DFT results

SnSSe (#74)
functional: HSE06@PBE
calculated band-gap energy: 1.10 eV
measured: SnSSe (alloy, P-3m1): band gap = 1.59 eV (nanostructure, diffuse reflectance)

ordered Bi₄Te₁.₅Se₁.₅ (#12)
functional: HSE06
calculated band-gap energy: 0.00 eV

ordered Ge₀.₅Si₀.₅O₂ (#31), (100) surface, 4.2 Å thick layer
functional: HSE06@PBE
calculated band-gap energy: 2.07 eV

InAl₃P₂As₂ (#6)
functional: HSE06
calculated band-gap energy: 1.80 eV

CuAu-ordered Al₀.₅Ga₀.₅N (#115)
functional: PBEsol
calculated band-gap energy: 2.78 eV

ReV₂Al (#225)
functional: LDA
calculated band-gap energy: 0.00 eV

3C-SiC (#216), (110) surface, slab thickness 4.6 Å, H-passivated
functional: HSE06@PBE
calculated band-gap energy: 3.72 eV
measured: bulk SiC (3C, F-43m): band gap = 2.3 eV (indirect)

Sc₂Te₃ (#166), ultrathin sheet, 3 ML
functional: HSE06
calculated band-gap energy: 0.93 eV

Ga₂InScN₄ (#6)
functional: HSE06
calculated band-gap energy: 2.56 eV

BiSbSeTe₂ (#160), ultrathin sheet, layer number N = 1
functional: r²SCAN+rVV10
calculated band-gap energy: 0.98 eV

α-Zr (#194), (0001) surface, 12.9 Å thick layer
functional: revPBE
calculated band-gap energy: 0.00 eV
measured: bulk Zr (P63/mmc): band gap = 0 eV (a metal, no gap)

Ge₂BiSbTe₅ (#8)
functional: HSE06
calculated band-gap energy: 0.27 eV

purple plague (Al2Au) (Fm-3m), (111) surface, 17.3 Å film
functional: LDA
calculated band-gap energy: 0.00 eV
measured: bulk Al2Au (Fm-3m): band gap = 0 eV (a metal, no gap)

Al₃BN₄ (#215)
functional: PBE0@PBE
calculated band-gap energy: 5.27 eV

PtPdSi2 (Pmn21), (100) surface, 7.2 Å film
functional: r2SCAN
calculated band-gap energy: 0.00 eV

Ge3C (P3m1), (11-20) surface, 8.9 Å film
functional: vdW-DF-cx
calculated band-gap energy: 0.24 eV

beta1-ZnNi, (110) surface, 9.6 Å thick layer
functional: LDA
calculated band-gap energy: 0.00 eV

AlInPAs (#31)
functional: PBE0@PBE
calculated band-gap energy: 2.27 eV

Cu2InAlO4 (C2/m), (010) surface, 6.1 Å film
functional: PBEsol
calculated band-gap energy: 0.48 eV

SnPbSSe (#160)
functional: HSE06
remark: doubtful: the step to a band edge, which was taken from another method's bands, may not hold here
calculated band-gap energy: 0.00 eV

La₄N₃F₃ (#10)
functional: PBE
calculated band-gap energy: 1.48 eV

Al₃In₂P₄As (#44), (100) surface, 8.0 Å thick layer
functional: PBE
calculated band-gap energy: 1.42 eV

MoWTe₂Se₂, ultrathin sheet
functional: HSE06@PBE
calculated band-gap energy: 1.78 eV

PtIrSi₂ (#11), (010) surface, 8.9 Å thick layer
functional: PBEsol
calculated band-gap energy: 0.00 eV

Ta₂HfO₆ (#139), (100) surface, 3.5 Å thick layer
functional: PBEsol
calculated band-gap energy: 0.00 eV

AlRu (#166)
functional: PBEsol
calculated band-gap energy: 0.00 eV
measured: AlRu (Pm-3m): band gap = 0 eV (metallic, no gap)

SiO₂ (#33), (010) surface, 14.2 Å thick layer
functional: HSEsol
calculated band-gap energy: 5.35 eV
measured: bulk SiO2 (amorphous, fused silica): band gap = 9.0 eV (298 K)

Al₂GaP₃ (#44), (010) surface, 5.8 Å thick layer
functional: WC
calculated band-gap energy: 0.48 eV

Cd2PI (P3m1), (11-20) surface, 6.5 Å film
functional: PBE0@PBE
calculated band-gap energy: 2.98 eV

PtRuO₄ (#65)
functional: PBE
calculated band-gap energy: 0.00 eV

ordered Sn₀.₅Si₀.₅O₂ (#65), (010) surface, 12.9 Å thick layer
functional: MS2
calculated band-gap energy: 1.78 eV

WSSe (#160), ultrathin sheet, layer number N = 1
functional: HSE06@PBE
calculated band-gap energy: 2.37 eV
measured: WSSe (R3m): optical gap = 1.77 eV (film, 1 layer, 295 K, micro-photoluminescence peak)